DFT results

LaAuSbBi in Pmm2, orthorhombic / DFT (PBEsol) / cell volume per atom 26.1 A^3/atom
CdHgZn2S4 in I-42m, tetragonal, on the lattice of MgHgZn2S4 / HSE06 hybrid DFT / calculated lowest direct bandgap 2.132 eV
Sr3Mg2Ag2As4 in P-3m1 / r2SCAN meta-GGA / lattice constant a 4.489 Å / c 15.81 Å / theoretical density 4.978 g/cc / mean distance to the closest neighbouring atom 2.815 Å
SiCl3 in R-3, rhombohedral / PET-OMat-S+D3(BJ) (machine-learned potential) / modulus of rigidity (Hill average) 2.21 GPa / E_VRH 5.92 GPa / elastic stiffness constant C11 13.89 GPa / elastic stiffness constant C12 3.95 GPa / elastic stiffness constant C13 1.23 GPa / elastic stiffness constant C33 15.55 GPa
Ba3BiO in Pm-3m, -1% biaxial strain in the (111) plane / WC / cell volume per atom 30.8 A^3/atom
CoPS in Pca21 / PET-OMat-S (machine-learned potential) / bulk modulus 151 GPa
Zr2Pt3S5Se5 in P3m1 / HSE06+D3 / cell volume per atom 21.8 A^3/atom
Nb4CrMoB4 in P4/m / OFR2 / cell volume per atom 11.7 A^3/atom
In2Ga2PAsSb2 in Amm2, orthorhombic, on the lattice of Al2In2PAsSb2 / HSE06 hybrid DFT / calculated electronic band gap 0.21 eV
Zr2Ti2Si3GeTe4 in Cc, monoclinic / DFT (PBEsol) / density of states within about 0.4 eV of the Fermi energy 0.267 states/eV per atom / ΔE relative to the Fmm2 configuration 4.912 meV per atom
KMgBi in P4/nmm / WC / calculated electronic band gap 0.52 eV; vs measured: band gap 0.02 eV (single crystal, 5.2 K, scanning tunnelling spectroscopy)
MgCd5S6 in C222 / DFT (PBEsol) / m_e* 0.15 m_0
Ag3BrI2 in Imm2, orthorhombic / PET-OMat-S (machine-learned potential) / bulk modulus 26 GPa
C3H2F6O4S2 in P21, monoclinic / MACE-MPA-0+D3(BJ) (machine-learned potential) / cell volume per atom 13.6 A^3/atom; vs measured: volume 13.13 Å³/atom (294 K, diffraction)
ScGe3 in P63/mmc, hexagonal / PET-OMat-S (machine-learned potential) (remark: without LO-TO splitting) / highest-frequency Γ mode without LO–TO splitting 238 cm⁻¹
Al3B3N3SbP2 in P31m, trigonal / TASK / median optical transition energy 6.380 eV
LaAg7O12 in Im-3, cubic / MACE-MPA-0 (machine-learned potential) / cell volume per atom 12.7 A^3/atom
Cd2Hg3Te5 in I-4m2, tetragonal / SCAN+rVV10 (remark: doubtful: it includes the strain energy of another functional's geometry) / formation enthalpy -0.25 eV atom⁻¹
C6H6AlIO2 in P-1, triclinic / HSE03 / calculated electronic band gap 3.81 eV
MnS in P42/mnm, tetragonal, at 10 GPa / DFT-LDA / calculated electronic band gap 0.00 eV
Mg2Zn3S2Se3 in Imm2, orthorhombic, -1% biaxial strain in the (010) plane / HSE06 hybrid DFT / lattice constant a 3.970 Å / b 4.052 Å / c 28.25 Å / theoretical density 3.988 g/cc / mean distance to the closest neighbouring atom 2.436 Å / minimum first-shell distance around Mg 2.446 Å
zinc blende CdSe, +2.4% biaxial strain in the (110) plane / r2SCAN meta-GGA / hole effective mass (harmonic mean over directions) 0.227 m_0 / energy relative to the unstrained structure 7.506 meV per atom / mean in-plane normal stress in the tension-positive convention 1.868 GPa; vs measured: unstrained CdSe (P63mc): hole mass 0.6 m_e
Ga3Al3P4N2 in P3m1, trigonal, -1.2% biaxial strain in the (11-20) plane / PET-OMat-S+D3(BJ) (machine-learned potential) / energy relative to the unstrained structure 3.265 meV per atom / mean in-plane normal stress in the tension-positive convention -2.649 GPa
Sn4GeSiC2 in Pm, monoclinic / r2SCAN meta-GGA / density of states within about 0.2 eV of the Fermi energy 0.188 states/eV per atom